Simulation summary

According to HSE06+D3(BJ), a 2D sheet of ReW2S3Se3 in Cm (1-layer slab) has a calculated energy band gap of 0.00 eV.
At the DFT-PBEsol level, Pd<sub>8</sub>CuAuIn<sub>6</sub> in I4/mmm shows a density of states N(E) averaged over approximately E<sub>F</sub> ± 0.4 eV of 0.351 states/eV per atom and an energy of mixing ΔE<sub>mix</sub> (reference states: Pd<sub>4</sub>CuIn<sub>3</sub> and Pd<sub>4</sub>AuIn<sub>3</sub>, both in space group P4/mmm) of 6.953 meV per atom.
According to MVS, Ag<sub>Ni</sub> in AuNiBi in F-43m (1 in every 8 substituted) has a density of states N(E) averaged over approximately E<sub>F</sub> ± 0.4 eV of 0.493 states/eV per atom.
At the DFT-PBEsol level, Hf<sub>2</sub>Ta<sub>3</sub>VC<sub>6</sub>(100) surface in C2/m (14.1 Å thin film) shows a work function φ of 3.67 eV.
At the DFT-PBEsol level, Sr<sub>K</sub> in KReO<sub>4</sub> (potassium tetraoxorhenate(VII)) in C2/c (1 in every 4 substituted) shows a substitutional energy of -1.21 eV.
According to r²SCAN+SOC, the (010) face of La<sub>2</sub>S<sub>3</sub> (dilanthanum trisulfide) in C2/m (18.9 Å thin film) (remark: doubtful: it includes the strain energy of another functional's geometry) has an E<sub>surf</sub> of 0.44 J m-2.
According to HISS, Ga<sub>3</sub>NPSb(010) surface in Cm (7.5 Å thin film) has a conduction band minimum below the vacuum level of 3.39 eV.
At the AM05 level, Rb<sub>Sr</sub> in SrTiVO<sub>5</sub> in C2/c (1 in every 4 substituted) (remark: doubtful: it includes the strain energy of another functional's geometry) shows a substitutional energy of 2.25 eV.
At the DFT-HSE06 level, gamma-TeO2 in P212121 shows an a of 4.467 Å, a cell length b of 4.911 Å and a cell parameter along the c axis of 8.879 Å. Experimentally, it has a = 4.343 Å (single crystal, 296 K, single-crystal X-ray diffraction, on the paper's own axes).
At the HSE06+D3(BJ) level, a sheet of NbW2Mo2S10 in Cm (1 layer) (remark: doubtful: it includes the strain energy of another functional's geometry) shows a ΔH<sub>f</sub> of -0.93 eV atom⁻¹.
According to r²SCAN+rVV10, BaTiNiAs<sub>2</sub>(100) surface in I-4m2 (10.0 Å thin film) has a work function φ of 3.81 eV.
At the N12 level, scheelite gadolinium orthoniobate(001) surface (8.3 Å thin film) shows a maximum spin magnetic moment on a single atom of 6.751 Bohr magnetons.